Simulation summary

formula & space group & system & observed & theory & remark & result \\
\hline
Mg$_5$HgSTe$_2$Se$_3$ & #8 & -1.2% (100) biaxial strain & - & DFT-PBEsol & - & electron effective mass 0.16 m_e \\
In$_5$P$_4$As & #82 & at 4 GPa & - & HSE06@PBE & - & calculated band gap 1.2 eV \\
GaB$_5$N$_4$P$_2$ & #38 & at 0.5 GPa & - & PBE+D3(BJ) & - & volume 12 Å³/atom \\
Ga$_4$TeSe$_3$ & #156 & at 3 GPa & - & PBEsol+D3(BJ) & - & electron effective mass 0.29 m_e \\
Ge$_2$Sc$_2$Te$_5$ & #8 & - & - & DFT-PBE & - & density 5.461 g/cm³; mean distance to the nearest neighbour 2.842 Å; lattice constant a 13.31 Å; lattice constant b 5.942 Å; lattice constant c 9.423 Å; β of the conventional cell 134.6 ° \\
LuGaO$_3$ & #194 & - & - & DFT-PBE & - & volume 12 Å³/atom \\
ZnSnS2 & - & sheet & - & PBE+SOC & doubtful & ionization potential 6.0 eV \\
ZrNbGe$_2$ & #71 & - & - & PW91 & - & density of states within about 0.4 eV of the Fermi level 0.488 states/eV per atom \\
TaW3S8 & Cm & +2% biaxial strain in the (100) plane & - & DFT (LDA) & - & volume 17 Å³/atom \\
Sr$_2$HfTiO$_6$ & #25 & -1.5% (001) biaxial strain & - & SCAN & doubtful & hole mass (harmonic mean over directions) 1.307 m_e \\
ReSSe & - & 2D form & - & DFT-PBE & - & lowest optical phonon at the zone centre (negative if imaginary) 150.6 cm⁻¹ \\
tetragonal strontium titanate & - & -1% uniaxial deformation along [001] & unstrained SrTiO3 (I4/mcm): volume = 11.84 Å³/atom (diffraction) & DFT-r2SCAN & - & volume 12 Å³/atom \\